Computed values

## BeO4Tm2 (Pnma, #62)
r2SCAN results
ΔH_f: -3.7 eV atom⁻¹

## Ir2Mn3Rh2 (I4/mmm, #139)
r2SCAN results
average volume per atom: 14 Å3/atom

## Mg2S4Sn (Cmmm, #65)
HSE06 results
calculated smallest direct band-gap energy E_g,dir: 2.24 eV
observed: Mg2S4Sn (orthorhombic, Pnma): band gap 2.05 eV (approximate)

## YScO3 (Pnma)
r2SCAN results
static dielectric constant ε_0: 26
observed: YScO3 (amorphous): static permittivity 17 (film)

## rhombohedral BaTiO3 (R3m)
HSE06 results
average volume per atom: 13 Å3/atom
observed: volume 12.84 Å³/atom (diffraction)

## Ni3B (I-4)
r2SCAN results
crystal density: 8.58 g cm⁻³
cohesive energy (E_coh): 5.24 eV atom⁻¹
DOS at the Fermi level: 0.666 per eV per atom
observed: Ni3B (Pnma): density 8.17 g/cm³ (298 K)

## GdBi11O12(CO3)(SO3)5 (P1)
r2SCAN results
average volume per atom: 14 Å3/atom

## TaRuSb (F-43m)
HSE06 results
calculated smallest direct band-gap energy E_g,dir: 2.60 eV
calculated band gap with SOC: 1.27 eV
crystal density: 11.66 g cm⁻³
decomposition energy ΔE_d (compound minus competing phases): -142 meV per atom